{"compound": "monoclinic C2 N1 O3 Y6", "space_group": "#12", "system": "under an applied pressure of 2 GPa", "method": "DFT (r2SCAN)", "volume [Å³/atom]": 14.7}
{"compound": "Ba3ZnCdSb4", "space_group": "Cm", "method": "LDA+U", "energy of mixing from Ba3Zn2Sb4 and Ba3Cd2Sb4 in the C2/m structure [meV/atom]": 6.152}
{"compound": "hexagonal Al1 C1 Hf1 Ta1", "space_group": "#187", "method": "LAK", "density of states within about 0.2 eV of the Fermi level [states/eV per atom]": 0.315}
{"compound": "Al3NPAs", "space_group": "Imm2", "method": "DFT (r2SCAN)", "lattice constant a [Å]": 3.676, "lattice constant b [Å]": 3.679, "lattice constant c [Å]": 15.14, "density [g/cm³]": 3.257, "mean distance to the nearest neighbour [Å]": 2.183}
{"compound": "monoclinic ordered Sr0.75Ca0.25Se2", "space_group": "#3", "system": "under uniaxial strain of +2.4% in the [001] direction", "method": "SG4", "remark": "without LO-TO splitting", "top optical phonon [cm-1]": 232}
{"compound": "orthorhombic Ga2 Ta1 V1", "space_group": "#38", "method": "rev-vdW-DF2", "lowest optical phonon at the zone centre (negative if imaginary) [cm⁻¹]": 57.90}
{"compound": "InAsS4", "space_group": "I-4", "method": "PBEsol+D3(BJ)", "calculated smallest direct gap [eV]": 2.213}
{"compound": "tetragonal Cu1 Ir2 Rh1", "space_group": "#119", "system": "at the lattice parameters of Ir2RhPt", "method": "SCAN", "density of states within about 0.2 eV of the Fermi level [states/eV per atom]": 1.003, "mean Fermi velocity [10⁵ m/s]": 3.708}
{"compound": "rhombohedral Ca1 O6 Sn1 Y2", "space_group": "#146", "system": "+1.5% equibiaxial strain in (10-10)", "method": "DFT (r2SCAN)", "energy relative to the unstrained cell [meV/atom]": 4.076, "mean in-plane stress, positive in tension [GPa]": 3.111}
{"compound": "tetragonal ordered PdIn0.5Al0.5", "space_group": "#123", "method": "DFT-LDA", "volume [Å³/atom]": 15.2}
{"compound": "triclinic Br3 Cd1 Cl3 Rb1 Sb1", "space_group": "#1", "system": "under uniaxial strain of -0.8% in the [100] direction", "method": "DFT (r2SCAN)", "longest distance from Sb to its first shell of neighbours [Å]": 2.841, "mean transverse strain [%]": 0.361}
{"compound": "rhombohedral zinc(II) sulfide", "space_group": "#160", "system": "+4.5% biaxial strain parallel to (0001), zero out-of-plane strain", "experiment": "unstrained ZnS (F-43m): highest zone-centre phonon = 278 cm⁻¹ (at 16 K, by Raman scattering)", "method": "DFT (r2SCAN)", "remark": "without LO-TO splitting", "top optical phonon [cm-1]": 315}
{"compound": "rhombohedral cadmium cyanamide", "space_group": "#166", "experiment": "a = 3.532, c = 14.555 Å (diffraction)", "method": "DFT (r2SCAN)", "lattice constant a [Å]": 3.547, "lattice constant c [Å]": 14.55, "density [g/cm³]": 4.790, "mean distance to the nearest neighbour [Å]": 1.514, "mean distance from Cd to its 6 nearest neighbours [Å]": 2.372}
{"compound": "tetragonal As1 Ge1 Mo1", "space_group": "#129", "system": "at the lattice parameters of NbGeAs", "method": "DFT (r2SCAN)", "resistivity times mean free path, ρλ (along c) [10⁻¹⁶ Ω m²]": 17.90}
{"compound": "tetragonal Al1 C1 Ti1 Y2", "space_group": "#123", "method": "hybrid DFT (HSE06)", "remark": "doubtful: it includes the strain energy of another functional's geometry", "energy of mixing from Y3AlC and Ti3AlC in the Pm-3m structure [meV/atom]": 119.1}
{"compound": "tetragonal Ag1 Cd1 Cu1 Se4 Si1", "space_group": "#82", "method": "r2SCAN+D3(BJ)", "energy of formation [eV/atom]": -0.43}
{"compound": "rhombohedral Bi1 K1 Li2", "space_group": "#166", "method": "PET-OMAD-S+D3(BJ) (machine-learned potential)", "volume [Å³/atom]": 25.7}
{"compound": "rhombohedral indium zinc sulfide", "experiment": "band gap = 2.86 eV (single crystal, optical absorption at room temperature)", "method": "HSE06+D3", "calculated smallest direct gap [eV]": 1.237}
{"compound": "orthorhombic vanadium disilicide", "space_group": "#70", "system": "-0.5% equibiaxial strain in (100)", "method": "SevenNet-l3i5 (machine-learned potential)", "remark": "without LO-TO splitting", "top optical phonon [cm-1]": 450}
{"compound": "orthorhombic Sb2 Sc3 Se1", "space_group": "#71", "method": "r2SCAN-L", "density of states within about 0.2 eV of the Fermi level [states/eV per atom]": 0.400}
{"compound": "hexagonal Ce1 H1 Te1", "space_group": "#194", "method": "DFT (PBEsol)", "lowest optical phonon at the zone centre (negative if imaginary) [cm⁻¹]": 95.32}
{"compound": "Co3PtN", "space_group": "Pm-3m", "method": "DFT (PBEsol)", "net moment [μB/atom]": 0.99}
{"compound": "TiAl3-type Pd3In", "space_group": "#139", "method": "vdW-DF-cx", "volume [Å³/atom]": 15.8}
{"compound": "trigonal Cd1 Hg1 S4 Zn2", "space_group": "#156", "method": "PET-OMAD-S+D3(BJ) (machine-learned potential)", "energy of formation [eV/atom]": -0.63}